Calculated properties

## Te$_3$Se$_3$ (space group No. 8)
r2SCAN+rVV10 results
density: 4.97 g/cm3
energy relative to the most stable decomposition products: 133 meV/atom
cohesive energy (E$_{coh}$): 2.49 eV/atom

## Ba2CaO3 (space group P-3m1)
TASK results
calculated direct–fundamental bandgap difference (TASK): 0.13 eV

## Be4Zn3B12 (space group Pm-3n)
r2SCAN meta-GGA results
volume per atom: 9.4 Å^3/atom

## ThLa$_2$O (space group No. 129)
r2SCAN+rVV10 results
largest atom-resolved magnetic moment: 0.12 Bohr magnetons
μ$_{0M}$: 0.08 T
absolute value of the spin polarization at E$_F$: 1 %
FM stabilisation energy against the most favourable competing order: 10 meV per magnetic atom

## NaY3Se4 (space group Pm-3m)
r2SCAN meta-GGA results
density: 5.24 g/cm3
energy relative to the most stable decomposition products: 4 meV/atom
cohesive energy (E$_{coh}$): 4.95 eV/atom
density of states at the Fermi energy: 0.24 per eV per atom

## ZnCu$_3$S$_3$Cl (space group No. 160)
r2SCAN meta-GGA results
density: 4.34 g/cm3
energy relative to the most stable decomposition products: 49 meV/atom
cohesive energy (E$_{coh}$): 3.44 eV/atom
density of states at the Fermi energy: 0.71 per eV per atom

## SnTl$_2$I$_6$ (space group No. 225)
r2SCAN meta-GGA results
ΔE$_f$: -0.53 eV/atom

## mercuric arsenide (Hg$_3$As$_2$) (space group No. 206), without spin polarization
r2SCAN+rVV10 results
density: 9.44 g/cm3
cohesive energy (E$_{coh}$): 1.52 eV/atom
density of states at the Fermi energy: 0.144 per eV per atom

## BiSb$_3$Te$_6$ (space group No. 12)
r2SCAN+rVV10 results
K$_0$: 30 GPa
measured: BiSb3Te6 (alloy, R-3m): bulk modulus = 39 GPa (ultrasonic pulse-echo)

## Al$_4$Pt$_2$Li (space group No. 123)
r2SCAN meta-GGA results
√⟨v_F²⟩: 10.21 10⁵ m/s
plasma energy along the a direction: 7.45 eV
plasma frequency along the b axis: 7.45 eV
c-axis plasma energy ħω_p: 6.79 eV

## Cu$_7$Ge$_2$ (10-10) (space group No. 189)
r2SCAN meta-GGA results
surface energy γ: 0.97 J m-2

## ScBiSe$_2$ (space group No. 166)
r2SCAN+rVV10 results
density: 6.29 g/cm3
energy relative to the most stable decomposition products: 96 meV/atom
cohesive energy (E$_{coh}$): 4.27 eV/atom
density of states at the Fermi energy: 0.15 per eV per atom

## Zr$_5$Si$_4$ (space group No. 92)
r2SCAN meta-GGA results
electrical resistivity at 300 K: 82.5 micro-ohm cm

## Ga$_3$In$_2$O$_6$N (space group No. 51)
r2SCAN meta-GGA results
K$_0$: 191 GPa

## ordered Hg$_{0.5}$Zn$_{0.5}$Te (space group No. 122)
r2SCAN meta-GGA results
G: 19 GPa
Young modulus: 50 GPa

## Ta4CrSi3 (space group I4/mcm)
r2SCAN meta-GGA results
volume per atom: 15.1 Å^3/atom

## CaLa2Y (space group R-3m)
r2SCAN meta-GGA results
volume per atom: 38.0 Å^3/atom

## Cu3FeTa3O12 (space group R-3)
r2SCAN+U results
remark: the magnetic order is undecided
net spin moment: 0.11 μB per atom

## CdZnTeS (space group P3m1)
HSE06 hybrid DFT results
volume per atom: 27.2 Å^3/atom

## AgGa2AsS2 (space group P63mc)
r2SCAN meta-GGA results
density: 4.86 g/cm3
energy relative to the most stable decomposition products: 6 meV/atom
cohesive energy (E$_{coh}$): 3.46 eV/atom

## V$_2$NaRbSi$_4$O$_{12}$ (space group No. 12), temperature: 300
Boltzmann equation in PET-OMat, on a structure that the potential relaxed and DFT didn't results
relative weight of the Wigner coherence term in κ$_{lat}$ at room temperature (BTE with an ML interatomic potential): 5.19 %
four-phonon scattering fraction for heat-carrying phonons at room temperature (BTE, MLIP): 6.0 %
phonon mean-free-path at a normalised accumulated thermal conductivity of 0.5 at room temperature (Peierls–Boltzmann equation, ML interatomic potential): 16.5 nm
phonon thermal conductivity along a at room temperature from the BTE with MLIP force constants: 14.90 W/mK
bb component of the lattice thermal conductivity tensor at room temperature (BTE with MLIP force constants): 14.13 W/mK
lattice thermal conductivity κ$_L$ in the c direction at room temperature from the phonon BTE with a machine learning interatomic potential: 1.37 W/mK

## GaZnLiO$_3$ (space group No. 36)
HSE06 hybrid DFT results
calculated min. direct gap: 2.81 eV
density: 4.68 g/cm3
energy relative to the most stable decomposition products: 41 meV/atom

## WBSe$_3$ (space group No. 166)
r2SCAN+rVV10 results
calculated VBM–CBM gap: 1.34 eV

## Bi$_2$BaO$_4$ (space group No. 166)
HSE06+D3 results
calculated min. direct gap: 3.60 eV
density: 7.43 g/cm3
energy relative to the most stable decomposition products: 99 meV/atom